DFT results

Pb7SeTe6 (I4/mmm, tetragonal), neutral Pb vacancy (V_Pb) (site 3 of 4), 28-atom cell
functional: SOGGA11-X
calculated maximum gap around the Fermi energy: 2.248 eV
calculated HOMO-LUMO gap: 2.248 eV

In2Al4P5Sb (P3m1, trigonal), neutral Al vacancy (V_Al) (site 4 of 4), 36-atom cell
functional: sX-LDA
remark: doubtful: the moment doesn't fit the electron count, so bands are partly filled on this k-mesh
calculated maximum gap around the Fermi energy: 0.617 eV
calculated HOMO-LUMO gap: 0.000 eV
total spin magnetic moment of the cell: 2 μ_B
maximum spin magnetic moment on a single atom: 0.353 μ_B

NaLa2C3O9F (P-6m2, hexagonal), Ge-on-C substitution (Ge_C) (site 1 of 2), 1 in 9
functional: DSH
calculated maximum gap around the Fermi energy: 8.072 eV
calculated HOMO-LUMO gap: 8.072 eV

2H-ScCuO2 (P63/mmc), Y substituting for Sc, 1 in 8
functional: r2SCAN
calculated maximum gap around the Fermi energy: 2.534 eV
calculated HOMO-LUMO gap: 2.534 eV
experiment: undoped ScCuO2 (phase not stated): optical gap 3.3 eV

Be3Zn4Te7 (R3m, rhombohedral), neutral Be vacancy (V_Be) (site 2 of 3), 42-atom cell
functional: r2SCAN
remark: doubtful: the moment doesn't fit the electron count, so bands are partly filled on this k-mesh
calculated maximum gap around the Fermi energy: 2.019 eV
calculated HOMO-LUMO gap: 0.000 eV

Ga5Al2P4Sb3 (Cm, monoclinic), S-on-Sb substitution (S_Sb) (site 2 of 3), 1 in 9
functional: HSE06
calculated maximum gap around the Fermi energy: 0.364 eV
calculated HOMO-LUMO gap: 0.000 eV

β-MgMoO4, Si-on-O substitution (Si_O) (site 2 of 5), 1 in 32
functional: HSEsol
calculated maximum gap around the Fermi energy: 1.837 eV
calculated HOMO-LUMO gap: 1.409 eV
total spin magnetic moment of the cell: 2 μ_B
experiment: MgMoO4 (C2/m): optical gap 4.97 eV (the energy at which the edge's Urbach tails converge, from 100 to 500 K, by optical absorption, on a single crystal)

CdHg3SeTe3 (Amm2), Bi substituting for Hg (next to 1 Se and 3 Te), 1 in 12
functional: HSE06
calculated maximum gap around the Fermi energy: 0.428 eV
calculated HOMO-LUMO gap: 0.000 eV

SnSb2Te4 (R-3m), Mo substituting for Sb, 1 in 8
functional: r2SCANh
calculated maximum gap around the Fermi energy: 0.596 eV
calculated HOMO-LUMO gap: 0.596 eV
total spin magnetic moment of the cell: 3 μ_B
maximum spin magnetic moment on a single atom: 2.488 μ_B

In4PAs2Sb (P-42m), neutral As-on-P antisite, 32-atom cell
functional: HSE06
calculated maximum gap around the Fermi energy: 0.281 eV
calculated HOMO-LUMO gap: 0.281 eV

GeSi6 (I4_1/amd, tetragonal)
functional: AM05
calculated maximum gap around the Fermi energy: 0.433 eV
calculated HOMO-LUMO gap: 0.433 eV

Cs2NbSeCl5 (I4mm), Br substituting for Se, 1 in 4
functional: DD-RSH-CAM
remark: doubtful
calculated maximum gap around the Fermi energy: 3.504 eV

RbInBiH (R3m, rhombohedral), Ge-on-Bi substitution (Ge_Bi), 1 in 8
functional: HSE06
calculated maximum gap around the Fermi energy: 0.433 eV
calculated HOMO-LUMO gap: 0.000 eV

BaSrSn2Se4 (P2/m), Bi substituting for Sn (site 1 of 2), 1 in 8
functional: LDA
calculated maximum gap around the Fermi energy: 0.593 eV
calculated HOMO-LUMO gap: 0.000 eV

Ti3SiO8 (P2/m, monoclinic), Pd-on-Si substitution (Pd_Si), 1 in 4
functional: HSE06
calculated maximum gap around the Fermi energy: 2.772 eV
calculated HOMO-LUMO gap: 2.772 eV

BeZn4Te5 (R3m, rhombohedral)
functional: r2SCAN0
calculated maximum gap around the Fermi energy: 3.507 eV
calculated HOMO-LUMO gap: 3.507 eV

Cd2Zn2STe3 (Pm, monoclinic)
functional: HSE06
calculated maximum gap around the Fermi energy: 1.607 eV
calculated HOMO-LUMO gap: 1.607 eV

trirutile Ta2VO6
functional: GW (G0W0 from r2SCAN)
remark: not the ground state
calculated maximum gap around the Fermi energy: 0.688 eV
calculated HOMO-LUMO gap: 0.688 eV

Ca2PtO4 (Cmmm, orthorhombic), neutral O vacancy (V_O) (5-fold site), 28-atom cell
functional: HISS
calculated maximum gap around the Fermi energy: 3.481 eV
calculated HOMO-LUMO gap: 3.481 eV

Ag2CO3 (P21/m), Sn substituting for Ag, 1 in 12
functional: PBEsol
calculated maximum gap around the Fermi energy: 0.527 eV
calculated HOMO-LUMO gap: 0.000 eV
experiment: undoped Ag2CO3 (monoclinic, P21/m): band gap 2.5 eV

Cd2SSe (P-1, triclinic), P-on-Se substitution (P_Se) (site 2 of 2), 1 in 9
functional: HSE06
calculated maximum gap around the Fermi energy: 0.815 eV
calculated HOMO-LUMO gap: 0.000 eV

Sc8In2Ga2ON11 (Cm, monoclinic)
functional: PBEsol
calculated maximum gap around the Fermi energy: 0.920 eV
calculated HOMO-LUMO gap: 0.000 eV

W3MoSe7Te (Pm), neutral Te-on-Se antisite (site 6 of 7), 24-atom cell
functional: HISS+SOC
calculated maximum gap around the Fermi energy: 1.244 eV
calculated HOMO-LUMO gap: 1.244 eV

YScIn2N4 (C2/m), Ge substituting for In (site 2 of 2), 12.5% Ge
functional: PBEsol
calculated maximum gap around the Fermi energy: 0.954 eV
calculated HOMO-LUMO gap: 0.000 eV

FeSeO4 (Pmn2_1, orthorhombic)
functional: HSE06
remark: not the ground state; doubtful
calculated maximum gap around the Fermi energy: 2.538 eV

orthorhombic SiS2 (Ibam), Ir substituting for Si, 1 in 16
functional: HSE06
remark: doubtful
calculated maximum gap around the Fermi energy: 1.464 eV

LiCrS2 (C2/m), neutral Li interstitial, 32-atom cell
functional: HSE06
remark: doubtful: the k-mesh, or the interpolation on it, may be too coarse
calculated maximum gap around the Fermi energy: 1.771 eV

GeSiN2O (Pmm2, orthorhombic), neutral O vacancy (V_O) (next to 2 Si), 40-atom cell
functional: HSE06
calculated maximum gap around the Fermi energy: 4.843 eV
calculated HOMO-LUMO gap: 4.843 eV

scheelite-type LaAsO4, Ge-on-As substitution (Ge_As), 1 in 4
functional: HSE06
calculated maximum gap around the Fermi energy: 5.388 eV
calculated HOMO-LUMO gap: 0.364 eV
total spin magnetic moment of the cell: 1 μ_B
maximum spin magnetic moment on a single atom: 0.240 μ_B

RbBrF2 (P6_3/mmc, hexagonal), Se-on-Br substitution (Se_Br), 1 in 8
functional: HSE06
calculated maximum gap around the Fermi energy: 1.963 eV
calculated HOMO-LUMO gap: 0.718 eV
total spin magnetic moment of the cell: 1 μ_B
maximum spin magnetic moment on a single atom: 0.535 μ_B

Cd3Zn5S4Se4 (P3m1), neutral Se-on-S antisite (site 1 of 4), 48-atom cell
functional: r2SCAN+D3(BJ)
calculated maximum gap around the Fermi energy: 1.273 eV
calculated HOMO-LUMO gap: 1.273 eV

ScInAl2N4 (Pmm2, orthorhombic), neutral N vacancy (V_N) (site 1 of 4), 32-atom cell
functional: HSE06
calculated maximum gap around the Fermi energy: 1.935 eV
calculated HOMO-LUMO gap: 0.000 eV